First-principles data

Within HSE06+D3, wakefieldite-(Nd) (neodymium orthovanadate) is found to have a highest Γ phonon frequency (with NAC) of 993 cm^-1.
Within revPBE+D3, Ti2AlC MAX phase [P63/mmc] (remark: the same as without the splitting, since it is a metal in revPBE+D3) is found to have a highest Γ phonon frequency (with NAC) of 675 cm^-1.
Within r2SCAN-L, Heusler Pd2HfAl [Fm-3m] is found to have a lattice constant a of 6.408 Å. As measured, it has a = 6.376 Å (L2_1 Heusler, polycrystal, powder XRD).
Within PBEsol, harmonic, on the crystal relaxed again in that, tetragonal sodium tetrathiophosphate [P-421c] (remark: without LO-TO splitting) is found to have an ω_max(Γ) of 551 cm^-1. As measured, it has a highest zone-centre phonon of 570 cm⁻¹ (powder, 100 K, Raman).
CaPtO3 [Cmcm] was studied in revPBE, where its effective isotropic shear modulus μ equals 64.6 GPa, its polycrystalline elastic modulus E equals 167 GPa, its ν_iso equals 0.293, its elastic stiffness coefficient c11 equals 309 GPa, its elastic stiffness coefficient c12 equals 73.7 GPa and its elastic stiffness coefficient c13 equals 46.3 GPa.
α-BaZn2As2 [Pnma] was studied in DFT (r2SCAN), where its computed band gap equals 0.52 eV. In experiments on BaZn2As2 (tetragonal ThCr2Si2-type (beta), I4/mmm), the band gap is 0.23 eV (ceramic, four-probe dc conductivity).
defect chalcopyrite mercury gallium sulfide was studied in DFT-PBE, where its lattice constant a equals 5.646 Å and its lattice parameter c equals 10.419 Å. As measured, HgGa2S4 (I-4) has a = 5.507, c = 10.23 Å (defect chalcopyrite, 298 K).
Within BEEF-vdW, tetragonal moly disilicide is found to have a ΔH_f of -0.47 eV/atom. As measured, it has a formation enthalpy of -132 kJ/mol (298 K, Knudsen effusion).